TaW6Mo in P4/mmm; r²SCAN+rVV10; volume 16.0 Å³/atom
Hf3Zr3PtSb2 in P-62m, +1% biaxial strain parallel to (11-20); PBEsol; volume 21.2 Å³/atom
CsCuBr3 (cesium copper tribromide) in I4/mmm; PET-OMat-S (machine-learned potential); volume 33.1 Å³/atom; vs measured: CsCuBr3 (C2221): volume 30.98 Å³/atom (diffraction)
TaW4MoAs6 in P3m1; r2SCAN; volume 17.7 Å³/atom
Sr3Y4O9 in R3; HSE06; volume 16.0 Å³/atom
HfSn4S4Se6 in P3m1; r²SCAN+rVV10; volume 24.8 Å³/atom
MnSb4Se7 in C2/m, spin-parallel state; PBEsol; volume 25.4 Å³/atom
ordered Cd0.2Mg0.2Zn0.6O in P1; PBEsol; volume 12.6 Å³/atom
ordered Cd0.375Hg0.125Zn0.5Te in R3m; PBEsol; volume 31.1 Å³/atom
AgMg5 in I4/mcm; PBEsol; volume 22.2 Å³/atom
C3H5NTe2 in P-1; r²SCAN+D3(BJ); volume 15.1 Å³/atom
Sr4PdAg3 in R-3m; LDA; volume 25.2 Å³/atom
Ag2Te3 in R-3m; r²SCAN+D3(BJ); volume 25.3 Å³/atom
InAl3N3Sb in P3m1; r²SCAN+rVV10; volume 14.9 Å³/atom
W2Ir3Co3 in P-6m2; SevenNet-l3i5 (machine-learned potential); volume 13.5 Å³/atom
NaBiS2 (sodium bismuth sulfide) in Cm; r2SCAN; volume 24.4 Å³/atom
C18H16N2O4 in P-1, -2% biaxial strain in the (100) plane; rVV10; volume 9.1 Å³/atom; vs measured: unstrained C18H16N2O4 (P-1): volume 9.92 Å³/atom (293 K, diffraction)
Ru2Al3 in I4/mmm, -1.5% biaxial strain in the (001) plane; PET-OMAD-S (machine-learned potential); volume 13.2 Å³/atom
TaCu in P4/mmm; r2SCAN; volume 14.8 Å³/atom
Co6PdNi in Pmm2; r2SCAN; volume 11.3 Å³/atom
Ir7Sn in Fm-3m; PBEsol; volume 14.6 Å³/atom
Hf2GaC in R3m, at 8 GPa; PET-OMat-S (machine-learned potential); volume 15.6 Å³/atom
ordered CsRbCuP0.5As0.5 in Pm; PET-OMat-S (machine-learned potential); volume 33.1 Å³/atom
wurtzite cadmium sulfide in P6_3mc, +0.5% uniaxial deformation along [1-100]; Stillinger-Weber (force field); volume 24.9 Å³/atom; vs measured: unstrained CdS (P63mc): volume 25.12 Å³/atom (diffraction)